Formula & Symmetry & Theory & Remark & Result & experimental value \\
\hline
monoclinic ScLaNa2SeS3 & Pm & DFT (r2SCAN) & - & density ρ 3.559 g/cm^3; mean nearest-neighbour (NN) spacing 2.752 Å; cell length a 7.021 Å; cell parameter along the b axis 4.036 Å; c-axis length 7.091 Å; β (conventional cell) 109.9 ° & - \\
tetragonal ordered AlAs0.2Sb0.8 & I-4m2 & DFT (r2SCAN) & - & density ρ 4.114 g/cm^3; mean nearest-neighbour (NN) spacing 2.622 Å; cell length a 4.305 Å; average Al-site bond length (4 nearest neighbors) 2.635 Å & - \\
tetragonal MnNaSb & P4/nmm & DFT (PBEsol) & not the ground state & density ρ 4.423 g/cm^3; mean nearest-neighbour (NN) spacing 2.845 Å; cell length a 4.592 Å; c-axis length 7.112 Å; average Na-site bond length (10 nearest neighbors) 3.263 Å & density = 4.39 g/cm³ (Cu2Sb type, measured density), a = 4.447 Å (powder, 24 K, neutron diffraction) \\
rhombohedral Ti3O & R-3c & DFT (r2SCAN) & - & density ρ 4.877 g/cm^3; mean nearest-neighbour (NN) spacing 2.065 Å; cell length a 5.131 Å; c-axis length 14.30 Å; average Ti-site bond length (2 nearest neighbors) 2.065 Å & - \\
tetragonal Li2RbOCl & P4/mmm & hybrid DFT (HSE06) & - & density ρ 2.493 g/cm^3; mean nearest-neighbour (NN) spacing 2.417 Å; cell length a 4.163 Å; c-axis length 5.796 Å; average Li-site bond length (2 nearest neighbors) 2.081 Å & - \\
trigonal ordered GeS0.25Se1.75 & P3m1 & rVV10 & - & density ρ 5.190 g/cm^3; mean nearest-neighbour (NN) spacing 2.606 Å; cell length a 3.665 Å; c-axis length 24.08 Å; average Ge-site bond length (6 nearest neighbors) 2.610 Å & - \\
orthorhombic V3HfO8 & Immm & DFT (r2SCAN) & - & density ρ 6.087 g/cm^3; mean nearest-neighbour (NN) spacing 1.920 Å; cell length a 6.008 Å; cell parameter along the b axis 6.424 Å; c-axis length 6.494 Å; average bond length from V to its 6 closest atoms 1.937 Å & - \\
Rb4MgP2 & R-3m & DFT (r2SCAN) & - & density ρ 2.466 g/cm^3; mean nearest-neighbour (NN) spacing 3.004 Å; cell length a 6.004 Å; c-axis length 27.70 Å; average Mg-site bond length (2 nearest neighbors) 2.383 Å & - \\
cubic CuCa2Si & Fm-3m & DFT (r2SCAN) & - & density ρ 3.195 g/cm^3; mean nearest-neighbour (NN) spacing 3.072 Å; cell length a 7.095 Å; average Cu-site bond length (8 nearest neighbors) 3.072 Å & - \\
orthorhombic ordered Sr0.5Ca0.5PdO3 & Amm2 & DFT (r2SCAN) & - & density ρ 6.175 g/cm^3; mean nearest-neighbour (NN) spacing 2.089 Å; cell length a 7.495 Å; cell parameter along the b axis 3.133 Å; c-axis length 9.999 Å; average bond length from Ca to its 8 closest atoms 2.444 Å & - \\
MoIr & P-6m2 & DFT (r2SCAN) & - & density ρ 16.23 g/cm^3; mean nearest-neighbour (NN) spacing 2.742 Å; cell length a 2.762 Å; c-axis length 4.462 Å; average Ir-site bond length (12 nearest neighbors) 2.752 Å & - \\
V2W3C2N3 & P-6m2 & DFT (r2SCAN) & - & density ρ 12.29 g/cm^3; mean nearest-neighbour (NN) spacing 2.128 Å; cell length a 2.850 Å; c-axis length 13.82 Å; average V-site bond length (6 nearest neighbors) 2.124 Å & - \\
Al2Se2S & Cm & r²SCAN+D3(BJ) & - & density ρ 3.738 g/cm^3; mean nearest-neighbour (NN) spacing 2.354 Å; cell length a 19.18 Å; cell parameter along the b axis 3.715 Å; c-axis length 6.084 Å; β (conventional cell) 90.69 ° & - \\
orthorhombic V2O3 & Immm & DFT (r2SCAN) & - & density ρ 5.112 g/cm^3; mean nearest-neighbour (NN) spacing 1.927 Å; cell length a 3.092 Å; cell parameter along the b axis 3.766 Å; c-axis length 8.362 Å; average V-site bond length (6 nearest neighbors) 1.993 Å & V2O3 (corundum, R-3c): density = 4.87 g/cm³ (given as specific gravity) \\
trigonal PbFe2Sr3O9 & P-3m1 & DFT (r2SCAN) & - & density ρ 6.452 g/cm^3; mean nearest-neighbour (NN) spacing 2.085 Å; cell length a 5.585 Å & - \\
Mg2ZrO4 & Pbam & DFT (PBEsol) & - & density ρ 4.237 g/cm^3; mean nearest-neighbour (NN) spacing 2.040 Å; cell length a 5.161 Å; cell parameter along the b axis 9.958 Å; c-axis length 3.109 Å; average Zr-site bond length (6 nearest neighbors) 2.092 Å & - \\
orthorhombic PtK2O2 & Cmc2_1 & DFT (r2SCAN) & - & density ρ 6.055 g/cm^3; mean nearest-neighbour (NN) spacing 2.288 Å; cell length a 3.191 Å; cell parameter along the b axis 11.03 Å; c-axis length 9.518 Å; average O-site bond length (2 nearest neighbors) 2.063 Å & - \\
monoclinic ordered K0.5Li0.5BeP & C2/m & hybrid DFT (HSE06) & - & density ρ 2.046 g/cm^3; mean nearest-neighbour (NN) spacing 2.425 Å; average bond length from K to its 12 closest atoms 3.375 Å & - \\
Ta2CoRu5 & I4/mmm & DFT (r2SCAN) & - & density ρ 13.63 g/cm^3; mean nearest-neighbour (NN) spacing 2.711 Å; cell length a 5.427 Å; c-axis length 7.662 Å; average bond length from Co to its 12 closest atoms 2.712 Å; average bond length from Ru to its 12 closest atoms 2.712 Å & - \\
orthorhombic ordered BeCdSe0.5Te1.5 & Fmm2 & DFT (r2SCAN) & - & density ρ 5.435 g/cm^3; mean nearest-neighbour (NN) spacing 2.466 Å; cell length a 8.309 Å; cell parameter along the b axis 8.383 Å; c-axis length 12.36 Å; average Be-site bond length (4 nearest neighbors) 2.453 Å & - \\
tetragonal PbRh4Sr4Si3 & I4mm & DFT (r2SCAN) & - & density ρ 5.689 g/cm^3; mean nearest-neighbour (NN) spacing 2.688 Å; cell length a 5.914 Å; c-axis length 17.58 Å; mean radius of the first coordination shell around the strontium site 3.440 Å & - \\
hexagonal In2AlAs3 & P6_322 & DFT (r2SCAN) & - & density ρ 6.143 g/cm^3; mean nearest-neighbour (NN) spacing 2.775 Å; cell length a 6.768 Å; c-axis length 6.560 Å; average bond length from Al to its 6 closest atoms 2.760 Å; average bond length from In to its 6 closest atoms 2.805 Å & - \\
Pb3Si & Pmma & DFT (r2SCAN) & - & density ρ 7.543 g/cm^3; mean nearest-neighbour (NN) spacing 2.791 Å; cell length a 4.605 Å; cell parameter along the b axis 4.553 Å; c-axis length 13.64 Å; average Pb-site bond length (4 nearest neighbors) 2.899 Å & - \\
CdHg3Te2Se2 & C2 & DFT (r2SCAN) & - & density ρ 7.247 g/cm^3; mean nearest-neighbour (NN) spacing 2.713 Å; cell length a 14.23 Å; cell parameter along the b axis 6.374 Å; c-axis length 6.366 Å; β (conventional cell) 116.5 ° & - \\